BeCdSi2Sb4 (space group I-4), (110) surface by r2SCAN meta-GGA (remark: may be polar) -> specific surface energy 0.61 J/m2
indium selenide chloride (InSeCl) (space group P2_1/c) by HSE06+D3 -> atomic volume 25.6 Å^3/atom
Sc4Co4Ge7 (space group I4/mmm) by r2SCAN meta-GGA -> atomic volume 15.1 Å^3/atom
La3YO6 (space group R-3) by Boltzmann equation in r²SCAN -> r2SCAN coherence fraction κC/(κP + κC) at room temperature 5.74 %, κL,max/κL,min at room temperature (r2SCAN, BTE) 1.16, smallest principal value of the lattice thermal conductivity tensor at room temperature from the Boltzmann transport equation with r²SCAN 6.59 W/m·K, mean fractional phonon linewidth ⟨Γ/ω⟩ at room temperature from r²SCAN 2.2 %, direction-averaged lattice contribution to the thermal conductivity at room temperature from Boltzmann transport theory at the r2SCAN level 7.28 W/m·K
Ba4Sn9Bi3 (space group R3m) by r²SCAN+rVV10, for the best-conducting or the mean polarisation -> lowest plasmon energy (best-conducting or mean polarization) 11.40 eV
Cr3Ta8O24 (space group P2/m) by r²SCAN+U (remark: the magnetic order is undecided) -> net magnetic moment μ 0.08 Bohr magnetons per atom
NbMoS4 (space group Pm) by rev-vdW-DF2 -> mass density 4.78 g/cc, ΔE vs. competing phases 9 meV per atom, Fermi-level density of states 0.46 per eV per atom
Fe13Ti7O30 (space group P1) by r²SCAN+U -> E_form -2.30 eV per atom
Ni2SbTe (space group P-6m2) by r²SCAN, Reuss's bound at 300 K -> BR (300 K, r2SCAN) 105.7 GPa
Na2ZnPtO4 (space group P2/c) by r2SCAN meta-GGA -> net magnetic moment μ 0.00 Bohr magnetons per atom
MgCdS2 (space group P-4m2) by phonons at Γ and the response to a field (r²SCAN) -> static relative permittivity supplied to AMSET 7.5, effective phonon energy for polar optical scattering 40 meV
Ti3Sn2O10 (space group Cmm2) by r²SCANh -> ion-clamped dielectric constant 5.19, min ω_opt(Γ) -67 cm^-1, highest phonon frequency at Γ with the non-analytical term correction 810 cm^-1
Zr2SnO6 (space group P-31m) by r2SCAN meta-GGA -> atomic volume 12.3 Å^3/atom
Zr3ON (space group C2/m) by phonons alone in r²SCAN, at 300 K -> electronic mean free path ℓ at room temperature calculated with r²SCAN 3.1 nm
γ-molybdenum monocarbide by phonons alone in r²SCAN, at 300 K -> electron mean free path λ at room temperature (r2SCAN, with any SOC correction) 22.5 nm, phonon-limited electrical resistivity at room temperature (r2SCAN, including any spin-orbit correction) 8.44 micro-ohm cm
ZnAs2 (space group P21/c) by strained cells' levels (r²SCAN, without spin-orbit coupling) -> hole deformation potential 3.0 eV
Hf3ZrN2 (space group C2/m) by r2SCAN meta-GGA -> r2SCAN superconducting gap anisotropy on the Fermi surface 43 %, ξ0 (clean limit, r2SCAN) 95 nm, defect-free London length λL with the r2SCAN functional 73 nm, twice the first moment of the Eliashberg function α²F(ω) in r2SCAN 445 meV², r2SCAN logarithmically averaged phonon energy ħω_log 18.4 meV
pyrochlore Y2Ti2O7 (space group Fd-3m) by r2SCAN meta-GGA -> atomic volume 11.7 Å^3/atom [experiment: volume 11.70 Å³/atom (293 K, diffraction)]
Ru3Si (space group Fm-3m) by r2SCAN meta-GGA -> maximum magnetic moment on an individual atom 1.68 Bohr magnetons, magnetization 0.67 T, Fermi-level spin polarization magnitude 30 %, energy of the lowest non-ferromagnetic order relative to the ferromagnetic state 80 meV per magnetic atom
Zr7SiO16 (space group Imm2), spin polarisation off by r2SCAN meta-GGA -> E_form -3.51 eV per atom
CuZn2GaTe4 (space group I-42m) by AMSET without the carriers' screening of phonons (r²SCAN's bands fitted to HSE06's, with spin-orbit coupling) -> AMSET-calculated hole mobility μh at room temperature 150 cm²/(V s), AMSET-calculated p-type power factor maximized over carrier concentration at room temperature 11.6 μW/(cm K²), Seebeck coefficient calculated with AMSET at room temperature and a hole concentration of 10¹⁹ cm⁻³ 256 uV/K, p-type zT_max at room temperature for an assumed κ_lat 0.28, hole drift mobility along the second-best axis at room temperature from AMSET 148 cm²/(V s), hole POP scattering rate at room temperature (undoped crystal) 25.2 per ps
NaAlSe2 (110) surface (space group I4/mcm) by r2SCAN meta-GGA -> IP 4.41 eV
SrTaF7 (space group P21/m) by r²SCAN0 -> E_form -3.92 eV per atom
Sc4Pt3Ga (space group Im-3m) by r2SCAN meta-GGA -> bulk modulus B0 134 GPa